{"compound": "tetragonal Co₈Au(001) surface", "space_group": "I4/mmm", "system": "t_film = 5.3 Å", "method": "r²SCAN", "electronic DOS in a window of about ±0.2 eV centered on the Fermi energy [states/eV per atom]": 0.764, "spin polarisation in the vicinity of the Fermi level [%]": -60.07, "largest local magnetic moment (spin contribution) [Bohr magnetons]": 2.054}
{"compound": "cubic ZrS₂(001) surface", "space_group": "Fd3̄m", "system": "t_film = 7.7 Å", "experiment": "bulk ZrS2 (1T octahedral layered, P-3m1): band gap 1.68 eV", "method": "HISS", "calculated energy band gap [eV]": 1.85}
{"compound": "Y2Co2Zn", "space_group": "P4/mbm", "system": "Li substituting for Zn, 1 in 6", "method": "HSE06", "remark": "doubtful: it relaxed to a cell whose proportions differ from the given one's by over 8%", "substitutional energy [eV]": -9.71}
{"compound": "Al5N2PSbAs", "space_group": "Cm", "method": "PBEsol", "formation energy [eV per atom]": -0.54}
{"compound": "Sc3Ru2Co", "space_group": "Cmmm", "system": "(010) surface, 6.6 Å film", "method": "BEEF-vdW", "work function φ [eV]": 4.45}
{"compound": "trigonal La₃Rh₉B₂Ge", "space_group": "P3̄m1", "system": "neutral Rh vacancy defect (14-fold site), 30-atom simulation cell", "method": "PBEsol", "electronic DOS in a window of about ±0.4 eV centered on the Fermi energy [states/eV per atom]": 0.482}
{"compound": "orthorhombic SrCaCdP₂", "space_group": "Cmc2₁", "method": "r²SCAN", "calculated energy band gap [eV]": 1.45}
{"compound": "monoclinic Ti₂Ni₃Si₄", "space_group": "P2₁/c", "system": "Hf-on-Ti substitution, site fraction 1/8", "method": "r2SCAN-L", "remark": "doubtful: it includes the strain energy of another functional's geometry", "substitutional energy [eV]": -0.19}
{"compound": "Y2Pd3CuGa4", "space_group": "P-4m2", "system": "neutral Ga vacancy (site 1 of 3), 30-atom cell", "method": "PBEsol", "electronic DOS in a window of about ±0.4 eV centered on the Fermi energy [states/eV per atom]": 0.549}
{"compound": "tetragonal Ag₂HgI₄", "space_group": "P4̄2m", "system": "Al-on-Hg substitution, site fraction 1/4", "method": "MACE-MPA-0 (machine-learned potential)", "substitutional energy [eV]": -0.76}
{"compound": "Sn3PtS8", "space_group": "R-3m", "system": "sheet, 2 layers", "method": "HSE06+D3", "cleaving energy [J/m²]": 0.23}
{"compound": "tetragonal Ti₆C₂O(001) surface", "space_group": "P4₂/mnm", "system": "t_film = 18.3 Å", "method": "HSE06", "electronic DOS in a window of about ±0.2 eV centered on the Fermi energy [states/eV per atom]": 0.432}